DFT (PBEsol) run on NaAgCl2 (space group R3m) finished: ΔH_f = -1.1 eV per atom
SevenNet-l3i5 (machine-learned potential) run on omega-Ti finished: average volume per atom = 17 Å^3/atom; vs expt.: Ti (P63/mmc): volume 17.66 Å³/atom (diffraction)
DFT (PBEsol) run on Pt-Al compound PtAl₂ (space group No. 225), in the unit cell of PtIn₂ finished: mean nearest-neighbour distance = 2.754 Å, average nearest-neighbor distance at the 4-coordinate Al site = 2.754 Å
HSE06@PBE run on Pt3SeS5, sheet, +2.25% biaxial strain in its plane finished: calculated direct gap E_g,dir = 2.485 eV
SCAN run on lanthanum scandium oxide LaScO₃ (space group No. 156), at 3 GPa finished: average volume per atom = 14 Å^3/atom; vs expt.: LaScO3 (Pnma) at ambient pressure: volume 13.31 Å³/atom (diffraction)
PBE+U run on Gd-Pd-Pb compound Gd₂Pd₂Pb (space group No. 127) finished: average volume per atom = 24 Å^3/atom; vs expt.: volume 22.54 Å³/atom (diffraction)
DFT (PBE) run on titanium vanadium silicide TiVSi₄ (space group No. 22), -3.6% (100) biaxial strain finished: longest Ti bond length in the first coordination shell = 2.698 Å, out-of-plane strain ε_⊥ for the (100) orientation = 1.369 %
SevenNet-0 (machine-learned potential) run on Zn3SeTe2 (space group P3m1), -1% biaxial strain in the (0001) plane finished: ΔE vs. the undeformed cell = 1.460 meV/atom, direction-averaged in-plane stress σ_ip (positive for tension) = -0.848 GPa